Simulation summary

## Ta<sub>4</sub>TiC<sub>5</sub> (space group R-3m)
r²SCAN results
V/N: 10.9 Å^3/atom

## SrB<sub>2</sub>MnO<sub>6</sub> (space group R-3), spins parallel
GGA-PBEsol results
V/N: 10.8 Å^3/atom

## TaWMo<sub>2</sub>S<sub>8</sub> (space group Cm), -3.6% biaxial strain in the (100) plane
GFN1-xTB (tight binding) results
V/N: 16.1 Å^3/atom

## Ru<sub>4</sub>Si<sub>3</sub>Ge (space group R3), -1.2% uniaxial strain along [1-100]
MACE-MPA-0 (machine-learned potential) results
V/N: 13.5 Å^3/atom

## VNbO<sub>4</sub> (space group I-4m2)
GGA-PBEsol results
V/N: 12.0 Å^3/atom

## Sc2S3 (space group Fddd)
r²SCAN results
V/N: 21.4 Å^3/atom

## CuAgSbO<sub>3</sub> (space group Pc), at 10 GPa
r²SCAN results
V/N: 12.1 Å^3/atom

## Mn<sub>2</sub>Co<sub>2</sub>Nb<sub>2</sub>O<sub>9</sub> (space group P1)
PBE+U results
V/N: 11.7 Å^3/atom

## PdAgBr<sub>6</sub> (space group C2/m), +1.5% biaxial strain in the (001) plane
rev-vdW-DF2 results
V/N: 28.9 Å^3/atom

## V2SiGe (space group Pmmm)
r²SCAN results
V/N: 13.5 Å^3/atom

## InGa<sub>3</sub>Al<sub>2</sub>N<sub>6</sub> (space group C222)
GGA-PBEsol results
V/N: 11.7 Å^3/atom

## Sn<sub>4</sub>Pb (space group P-3m1)
r²SCAN results
V/N: 28.1 Å^3/atom

## Zr<sub>2</sub>PtNiSi<sub>4</sub> (space group Cmc2<sub>1</sub>), +0.75% biaxial strain in the (001) plane
r²SCAN results
V/N: 15.9 Å^3/atom

## AgIn<sub>5</sub> (space group I4/mcm)
HSE results
V/N: 25.2 Å^3/atom

## tin monoxide (space group Pca2<sub>1</sub>), +3% uniaxial strain along [100]
DFT-LDA results
V/N: 17.9 Å^3/atom
observed: unstrained SnO (P4/nmm): volume 17.46 Å³/atom (diffraction)

## In<sub>5</sub>AlP<sub>6</sub> (space group Pm)
HSE results
V/N: 24.7 Å^3/atom

## Na5NpO6 (space group C2/m)
PBEsol+D3(BJ)+SOC results
V/N: 12.2 Å^3/atom
observed: volume 13.07 Å³/atom (298 K, diffraction)

## Zr<sub>4</sub>Ta<sub>4</sub>TeSe<sub>3</sub> (space group I4mm)
r2SCAN+D3(BJ) results
V/N: 20.8 Å^3/atom

## TlGeTe3 (space group P21/m)
GGA-PBEsol results
V/N: 29.3 Å^3/atom

## Ta<sub>2</sub>Ag (space group Fmmm)
PET-OMAD-S (machine-learned potential) results
V/N: 17.2 Å^3/atom

## Ti<sub>3</sub>SbO<sub>2</sub> (space group P-3m1)
HISS results
V/N: 12.5 Å^3/atom

## InAl<sub>2</sub> (space group P-3m1), -3% biaxial strain in the (0001) plane
WC results
V/N: 19.1 Å^3/atom

## TaV<sub>2</sub> (space group Cmmm)
r²SCAN results
V/N: 15.0 Å^3/atom
observed: TaV2 (Fd-3m): volume 15.29 Å³/atom (diffraction)

## NiAs-type MgTe (space group P63/mmc), -0.5% uniaxial strain along [1-100]
GGA-PBEsol results
V/N: 25.7 Å^3/atom
observed: unstrained MgTe (P63mc): volume 32.42 Å³/atom (diffraction)